First-principles data

LDA predicts that HfZrSi2O8 [I-4m2] has a crystal density of 5.935 g/cm^3, an average nearest-neighbor distance of 1.700 Å, a lattice parameter a of 6.545 Å, a unit-cell edge length c of 5.929 Å, a mean interatomic distance between zirconium and its 8 nearest neighbouring atoms of 2.178 Å and a mean interatomic distance between hafnium and its 8 nearest neighbouring atoms of 2.167 Å.

r2SCAN gives orthorhombic ZnSb [#61] a volume of 24.4 Å^3/atom. Experiment gives it a volume of 24.41 Å³/atom (diffraction).

GFN1-xTB (tight binding) gives a neutral lattice vacancy (Va_Ge) (site 1 of 2) in R8 Ge [#148] (32-atom cell, from the pure elements) a formation energy E_f of 0.28 eV.

PBE+D3(BJ) predicts that a Na substitutional on Sr (Na_Sr) (site 2 of 2) in ordered Ba0.25Sr0.75F2 [#166] (1 in 9) has a cell spin magnetic moment of 1 μ_B and a largest local spin magnetic moment μ_spin of 0.078 μ_B.